Computed values

Cd(IO3)2 (Aea2) was studied in r²SCAN+rVV10, where its magnetic moment per atom equals 0.00 μ_B/atom. As measured, CsCdPO4 (P21) has a volume of 17.27 Å³/atom (100 K, diffraction). Within r²SCAN+rVV10, CsCdPO4 (P31c) is found to have an average volume per atom of 17.8 Å^3/atom. Ge2OS (P2_1) was studied in HSE06, where its calculated direct band gap equals 2.45 eV. A hydrogen interstitial in BaCu2S2 (C2/m) was studied in the study of a defect in HSE06 (on r²SCAN's structures), where its depth of the defect donor level from the conduction band edge (HSE06 hybrid functional) equals 1.12 eV, its HSE06 defect acceptor level above the VBM equals 0.56 eV and its deepest defect transition level measured from the nearer of the VBM and CBM (HSE06) equals 0.56 eV. LiAl3B2O8 (Pmc2_1) was studied in r²SCAN, where its clamped-ion permittivity ε_∞ computed with the r2SCAN functional equals 2.89. Within VASP (PBEsol with hybrid band edges), SnSe, doped with 10^19.3 cm⁻³ Na, grown at 570 °C with anion share 1 (remark: in holes, at the solubility limit) is found to have a log10 of the maximum achievable doping in cm⁻³ of 20.21. HfNI (R-3m) was studied in r²SCAN+rVV10, where its crystal density equals 8.58 g cm⁻³, its energy above the convex hull of competing phases equals 40 meV atom⁻¹ and its energy of cohesion equals 5.95 eV atom⁻¹. Within r²SCAN+rVV10, Au3InBi (P-3m1) is found to have an average volume per atom of 22.6 Å^3/atom. HfO2: polar orthorhombic HfO2 with 1 N, 1 Zr and 1 H added, and 1 Hf and 1 O removed, structure 0af1cb was studied in r²SCAN, where its E − E_initial equals 0.01 eV. Within rev-vdW-DF2, PbSbO2Br (I4mm) is found to have a crystal density of 7.41 g cm⁻³ and an energy above the convex hull of competing phases of 55 meV atom⁻¹. the Hg–O complex in Al9Ga27N36 was studied in VASP (PBE+U), where its PL emission energy equals 2.98 eV and its electron capture coefficient (radiative) equals 3.83 10⁻¹³ cm³/s. the (111) Ba2Ru surface (Fm-3m) was studied in r²SCAN+rVV10, where its surface energy per unit area equals 0.38 J/m2. Within r²SCAN, the (10-12) surface of HfZrO2 (P-6) is found to have a surface energy per unit area of 1.65 J/m2. Within our DFT code (rVV10), Cd-MOF-74 with Ca substituted at 3 of the six metal sites and Cl on the linker rings is found to have an E_b(PH3) of 83.9 kJ/mol, a ρ_calc of 1.33 g cm⁻³ and a largest free sphere diameter of 8.7 Å. Within r²SCAN+rVV10, CaZn2P2 (P-3m1) is found to have an E_f of -0.84 eV atom⁻¹. Within r²SCAN, Na3AsS4 (R3c) is found to have a crystal density of 2.57 g cm⁻³, an energy above the convex hull of competing phases of -29 meV atom⁻¹ and an energy of cohesion of 3.16 eV atom⁻¹. Within r²SCAN+rVV10, the (10-12) BaCuP surface (P6_3/mmc) is found to have a surface energy per unit area of 0.80 J/m2. NpO3 (I4/mcm) was studied in HSE06, where its magnetic moment per atom equals 0.00 μ_B/atom. the (10-14) CeThN2 surface (R-3m) was studied in PBE, where its surface energy per unit area equals 1.03 J/m2. STF-framework SiO2 at a temperature of 309 K and a pressure of 1 bar was studied in PBE-D3(BJ), where its energy relative to quartz equals 10.8 kJ/mol per T. Within PBEsol, Ge(111) terminated with 2/3 CF3 and 1/3 As is found to have a ΔE_graft of 0.476 eV per site. the (001) GdNi2B2C surface (I4/mmm) was studied in learned potential, on a structure that it relaxed and DFT didn't, where its carbon adatom adsorption energy E_ad predicted by an ML potential on its own relaxed structure equals 1.96 eV. When PbWO4 (I41/a) is measured, the density is 8.46 g/cm³ (given as specific gravity). stolzite (PbWO4) was studied in r²SCAN, where its crystal density equals 8.36 g cm⁻³, its energy above the convex hull of competing phases equals -66 meV atom⁻¹ and its energy of cohesion equals 5.78 eV atom⁻¹. Within PBEsol, LaRu2SiN (Cmcm) is found to have a magnetic moment per atom of 0.00 μ_B/atom. Within r²SCAN+rVV10, CsCuZnS2 (I-4m2) is found to have an average volume per atom of 21.9 Å^3/atom. Within r²SCAN+rVV10, CdSb2O6 (P4_2/mnm) is found to have an average volume per atom of 12.2 Å^3/atom. BaTa2O3(AsO4)2 (R32) was studied in DD-r²SCANH with spin-orbit coupling, where its calculated energy band gap equals 6.25 eV. BaPtP (P2_13) was studied in r²SCAN, where its magnetic moment per atom equals 0.00 μ_B/atom. Within PBE, IrAuBe2 (Fm-3m) is found to have a calculated energy band gap of 0.00 eV. Dion–Jacobson phase CsSr2Nb3O10 was studied in r²SCAN, where its crystal density equals 5.17 g cm⁻³, its energy above the convex hull of competing phases equals -13 meV atom⁻¹ and its energy of cohesion equals 6.32 eV atom⁻¹. Within r²SCAN, Bi2Si3O6(BO3)2 (I2_13) is found to have a hole self-trapping energy of 0.38 eV and a depth of the in-gap state of the self-trapped hole of 1.25 eV. Experimentally, Sn2S3 (Pnma) has a formation enthalpy of -63 kcal/mol (298 K). ottemannite Sn2S3 was studied in HSE06+D3, where its E_f equals -0.52 eV atom⁻¹.